Calculated properties

Q: What does DD-RSH-CAM give for HgBrI (Cmc2<sub>1</sub>, No. 36)?
A: The lowest photon energy hν with α ≥ 10 μm⁻¹ is 4.744 eV, the reflectance (589 nm) is 12.19 %, the refractive index at a wavelength of 589 nm is 2.073, the extinction coefficient κ (λ = 589 nm) is 0.000, the refractive index at a wavelength of 193 nm is 2.572 and the extinction coefficient κ (λ = 193 nm) is 0.673.

Task: estimate the HSE06 result for strontium metaborate (SrB<sub>2</sub>O<sub>4</sub>) (Cccm, No. 66) (fixed CaB<sub>2</sub>O<sub>4</sub> cell).
Answer: lowest photon energy hν with α ≥ 10 μm⁻¹ 10.74 eV, reflectance (589 nm) 6.189 %, refractive index at a wavelength of 589 nm 1.662, extinction coefficient κ (λ = 589 nm) 0.000, refractive index at a wavelength of 193 nm 1.767 and extinction coefficient κ (λ = 193 nm) 0.000
Experiment gives unstrained SrB2O4 (Pbcn) a refractive index of 1.65 (powder, at 589 nm, middle principal value, grain immersion).

Q: What does r2SCAN+rVV10 give for Sb<sub>2</sub>STe<sub>2</sub> (P2/m, No. 10) (-1% strain applied along the [010] axis)?
A: The lowest photon energy hν with α ≥ 10 μm⁻¹ is 0.932 eV, the reflectance (589 nm) is 61.59 %, the refractive index at a wavelength of 589 nm is 5.090, the extinction coefficient κ (λ = 589 nm) is 3.991, the refractive index at a wavelength of 193 nm is 1.013 and the extinction coefficient κ (λ = 193 nm) is 1.581.

Q: What does PBEsol give for HfCaN<sub>2</sub> (P4/nmm, No. 129)?
A: The lowest photon energy hν with α ≥ 10 μm⁻¹ is 2.851 eV, the reflectance (589 nm) is 23.84 %, the refractive index at a wavelength of 589 nm is 2.902, the extinction coefficient κ (λ = 589 nm) is 0.125, the refractive index at a wavelength of 193 nm is 2.085 and the extinction coefficient κ (λ = 193 nm) is 1.387.

Task: estimate the r2SCAN result for beta-copper(I) gallium oxide (-0.8% strain applied along the [001] axis).
Answer: lowest photon energy hν with α ≥ 10 μm⁻¹ 2.308 eV, reflectance (589 nm) 16.17 %, refractive index at a wavelength of 589 nm 2.252, extinction coefficient κ (λ = 589 nm) 0.412, refractive index at a wavelength of 193 nm 1.889 and extinction coefficient κ (λ = 193 nm) 0.694

Task: estimate the MGGAC result for magnesium germanium diphosphide (MgGeP<sub>2</sub>) (I-42d, No. 122).
Answer: lowest photon energy hν with α ≥ 10 μm⁻¹ 3.127 eV, reflectance (589 nm) 24.43 %, refractive index at a wavelength of 589 nm 2.955, extinction coefficient κ (λ = 589 nm) 0.000, refractive index at a wavelength of 193 nm 2.091 and extinction coefficient κ (λ = 193 nm) 2.446

Task: estimate the HSE06 result for Zn<sub>2</sub>BeCdS<sub>4</sub> (I-42m, No. 121).
Answer: lowest photon energy hν with α ≥ 10 μm⁻¹ 4.596 eV, reflectance (589 nm) 16.42 %, refractive index at a wavelength of 589 nm 2.362, extinction coefficient κ (λ = 589 nm) 0.000, refractive index at a wavelength of 193 nm 3.064 and extinction coefficient κ (λ = 193 nm) 1.295

Task: estimate the HSE06 result for MgGa2Te4 (Fmm2).
Answer: lowest photon energy hν with α ≥ 10 μm⁻¹ 2.454 eV, reflectance (589 nm) 27.09 %, refractive index at a wavelength of 589 nm 3.152, extinction coefficient κ (λ = 589 nm) 0.236, refractive index at a wavelength of 193 nm 2.157 and extinction coefficient κ (λ = 193 nm) 2.505

Q: What does r2SCAN give for anatase titanium(IV) oxide (-1% strain applied along the [100] axis)?
A: The lowest photon energy hν with α ≥ 10 μm⁻¹ is 3.393 eV, the refractive index at a wavelength of 589 nm is 2.631, the extinction coefficient κ (λ = 589 nm) is 0.000 and the refractive index at a wavelength of 193 nm is 1.899.
Measurements on unstrained TiO2 (anatase, I41/amd) find a refractive index of 2.5612 (at 589.3 nm).

Q: What does HISS give for Bi<sub>2</sub>LaO<sub>4</sub>Cl (P4/mmm, No. 123)?
A: The lowest photon energy hν with α ≥ 10 μm⁻¹ is 4.534 eV, the reflectance (589 nm) is 14.40 %, the refractive index at a wavelength of 589 nm is 2.223, the extinction coefficient κ (λ = 589 nm) is 0.000, the refractive index at a wavelength of 193 nm is 2.936 and the extinction coefficient κ (λ = 193 nm) is 1.040.

Q: What does evGW0@r2SCAN give for Cs<sub>3</sub>H<sub>2</sub>F (P-3m1, No. 164)?
A: The lowest photon energy hν with α ≥ 10 μm⁻¹ is 5.780 eV, the reflectance (589 nm) is 4.876 %, the refractive index at a wavelength of 589 nm is 1.567, the extinction coefficient κ (λ = 589 nm) is 0.000, the refractive index at a wavelength of 193 nm is 1.823 and the extinction coefficient κ (λ = 193 nm) is 0.277.

Task: estimate the r2SCAN result for TiLi<sub>2</sub>Ag<sub>2</sub>S<sub>4</sub> (I-42m, No. 121) (-1% strain applied along the [001] axis).
Answer: lowest photon energy hν with α ≥ 10 μm⁻¹ 2.511 eV, reflectance (589 nm) 24.72 %, refractive index at a wavelength of 589 nm 2.978, extinction coefficient κ (λ = 589 nm) 0.007, refractive index at a wavelength of 193 nm 2.009 and extinction coefficient κ (λ = 193 nm) 0.926

Q: What does r2SCAN give for VSrSbO<sub>6</sub> (P-1, No. 2) (P-1 ordered phase, 33% dissimilar pairs)?
A: The lowest photon energy hν with α ≥ 10 μm⁻¹ is 3.309 eV, the reflectance (589 nm) is 13.98 %, the refractive index at a wavelength of 589 nm is 2.194, the extinction coefficient κ (λ = 589 nm) is 0.000, the refractive index at a wavelength of 193 nm is 2.128 and the extinction coefficient κ (λ = 193 nm) is 1.054.

Q: What does HSE12 give for ordered HgSe<sub>0.75</sub>S<sub>0.25</sub> (Pm, No. 6)?
A: The lowest photon energy hν with α ≥ 10 μm⁻¹ is 3.369 eV, the refractive index at a wavelength of 589 nm is 2.922, the extinction coefficient κ (λ = 589 nm) is 0.000, the refractive index at a wavelength of 193 nm is 1.676 and the extinction coefficient κ (λ = 193 nm) is 2.487.

Q: What does r2SCAN give for InAgCdMgS<sub>4</sub> (Cm, No. 8) (applied [001]–[010] shear of +3.6%)?
A: The lowest photon energy hν with α ≥ 10 μm⁻¹ is 3.256 eV, the reflectance (589 nm) is 18.18 %, the refractive index at a wavelength of 589 nm is 2.473, the extinction coefficient κ (λ = 589 nm) is 0.168, the refractive index at a wavelength of 193 nm is 2.268 and the extinction coefficient κ (λ = 193 nm) is 1.347.

Task: estimate the GW (G₀W₀@r2SCAN) result for hexagonal delafossite CuYO<sub>2</sub> ((0001) biaxial strain, ε = -3%).
Answer: lowest photon energy hν with α ≥ 10 μm⁻¹ 3.784 eV, reflectance (589 nm) 13.87 %, refractive index at a wavelength of 589 nm 2.187, extinction coefficient κ (λ = 589 nm) 0.000, refractive index at a wavelength of 193 nm 1.806 and extinction coefficient κ (λ = 193 nm) 0.382

Task: estimate the mBJ result for Al<sub>2</sub>IrCoBe<sub>8</sub> (P-4m2, No. 115) (P = 6 GPa).
Answer: lowest photon energy hν with α ≥ 10 μm⁻¹ 1.127 eV, reflectance (589 nm) 49.67 %, refractive index at a wavelength of 589 nm 4.707, extinction coefficient κ (λ = 589 nm) 2.200, refractive index at a wavelength of 193 nm 2.070 and extinction coefficient κ (λ = 193 nm) 2.607

Q: What does LAK give for Cd2GeO4 (I4/mmm) (on the lattice of Pb2GeO4)?
A: The lowest photon energy hν with α ≥ 10 μm⁻¹ is 2.288 eV, the reflectance (589 nm) is 18.11 %, the refractive index at a wavelength of 589 nm is 2.400, the extinction coefficient κ (λ = 589 nm) is 0.405, the refractive index at a wavelength of 193 nm is 1.780 and the extinction coefficient κ (λ = 193 nm) is 0.913.

Q: What does r2SCAN give for Zn<sub>3</sub>Se<sub>2</sub>Te (I-4m2, No. 119) (uniaxial [100] strain of +3%, laterally clamped)?
A: The lowest photon energy hν with α ≥ 10 μm⁻¹ is 2.890 eV, the reflectance (589 nm) is 23.87 %, the refractive index at a wavelength of 589 nm is 2.899, the extinction coefficient κ (λ = 589 nm) is 0.175, the refractive index at a wavelength of 193 nm is 1.793 and the extinction coefficient κ (λ = 193 nm) is 2.075.

Task: estimate the r2SCAN result for Cu2ZnSiS4 (Pmn21) (+1.5% uniaxial strain along [001], other dimensions held).
Answer: lowest photon energy hν with α ≥ 10 μm⁻¹ 3.155 eV, reflectance (589 nm) 23.54 %, refractive index at a wavelength of 589 nm 2.883, extinction coefficient κ (λ = 589 nm) 0.057, refractive index at a wavelength of 193 nm 2.574 and extinction coefficient κ (λ = 193 nm) 1.605

Task: estimate the B3PW91 result for SnAsS3 (C2/m).
Answer: lowest photon energy hν with α ≥ 10 μm⁻¹ 2.787 eV, reflectance (589 nm) 28.60 %, refractive index at a wavelength of 589 nm 3.299 and extinction coefficient κ (λ = 193 nm) 2.034

Q: What does PBEsol give for Ti<sub>3</sub>Si<sub>4</sub>C<sub>7</sub> (R3m, No. 160) (P = 3 GPa)?
A: The lowest photon energy hν with α ≥ 10 μm⁻¹ is 1.244 eV, the reflectance (589 nm) is 36.87 %, the refractive index at a wavelength of 589 nm is 3.874, the extinction coefficient κ (λ = 589 nm) is 0.890, the refractive index at a wavelength of 193 nm is 2.464 and the extinction coefficient κ (λ = 193 nm) is 1.956.

Task: estimate the PBEsol result for Be<sub>2</sub>Si<sub>2</sub>SbAs<sub>3</sub> (C2, No. 5).
Answer: lowest photon energy hν with α ≥ 10 μm⁻¹ 2.160 eV, reflectance (589 nm) 41.15 %, refractive index at a wavelength of 589 nm 4.545, extinction coefficient κ (λ = 589 nm) 0.377, refractive index at a wavelength of 193 nm 1.265 and extinction coefficient κ (λ = 193 nm) 2.719

Task: estimate the LDA result for magnesium dicarbide (MgC<sub>2</sub>) (P4<sub>2</sub>/mnm, No. 136) ((001) biaxial strain, ε = +1.6%).
Answer: lowest photon energy hν with α ≥ 10 μm⁻¹ 4.486 eV, reflectance (589 nm) 15.82 %, refractive index at a wavelength of 589 nm 2.321, extinction coefficient κ (λ = 589 nm) 0.000, refractive index at a wavelength of 193 nm 1.721 and extinction coefficient κ (λ = 193 nm) 2.005